DFT results

crystal, space group, theory, result, lab value
Sc5Si3, P6_3/mcm, BEEF-vdW, lattice constant a 7.879 Å; lattice parameter c 5.802 Å, "a = 7.861, c = 5.812 Å (Mn5Si3 type)"
Pb3(B3O7)(NO3), Pnma, optB86b-vdW, lattice constant a 10.365 Å; b 8.044 Å; lattice parameter c 11.080 Å, "a = 10.348, b = 7.891, c = 11.212 Å (293 K, diffraction, on the paper's own axes)"